{"compound": "monoclinic NbMnTlTe₃", "space_group": "P2₁/m", "method": "r2SCAN+rVV10", "net spin moment [μB per atom]": 0.00}
{"compound": "tetragonal InNi₂La₅", "space_group": "I4/mcm", "method": "r2SCAN meta-GGA", "net spin moment [μB per atom]": 0.07}
{"compound": "trigonal Co₃Mn₂Ge", "space_group": "P3̄m1", "method": "r2SCAN meta-GGA", "net spin moment [μB per atom]": 1.50}
{"compound": "orthorhombic Ir₄FeY₂B₄", "space_group": "Fmmm", "method": "r2SCAN meta-GGA", "net spin moment [μB per atom]": 0.00}
{"compound": "monoclinic NiNa₂Cl₅", "space_group": "P2₁/m", "method": "r2SCAN+U+rVV10", "net spin moment [μB per atom]": 0.00}
{"compound": "hexagonal CuHf₄C₂S", "space_group": "P6̄m2", "method": "r2SCAN meta-GGA", "net spin moment [μB per atom]": 0.08}
{"compound": "monoclinic GeV₃O₉", "space_group": "Cc", "method": "r2SCAN+U", "net spin moment [μB per atom]": 0.08}
{"compound": "orthorhombic PdCo", "space_group": "Cmcm", "experiment": "PdCo (phase not stated): saturation moment per atom = 1.16 μB", "method": "r2SCAN meta-GGA", "net spin moment [μB per atom]": 1.20}
{"compound": "tetragonal CoFe₄B₂P", "space_group": "I4/mcm", "experiment": "CoFe4B2P (alloy, tetragonal Cr5B3 type, I4/mcm): saturation moment per atom = 0.8387 μB (5 K, SQUID magnetometry)", "method": "r2SCAN meta-GGA", "net spin moment [μB per atom]": 1.17}
{"compound": "monoclinic VMgF₆", "space_group": "C2/m", "method": "r2SCAN+U", "net spin moment [μB per atom]": 0.12}
{"compound": "tetragonal PtCrMo₂N", "space_group": "P4/mmm", "method": "r2SCAN meta-GGA", "net spin moment [μB per atom]": 0.00}
{"compound": "triclinic MgCr₇S₁₂O₄₈", "space_group": "P1", "method": "r2SCAN+U", "net spin moment [μB per atom]": 0.29}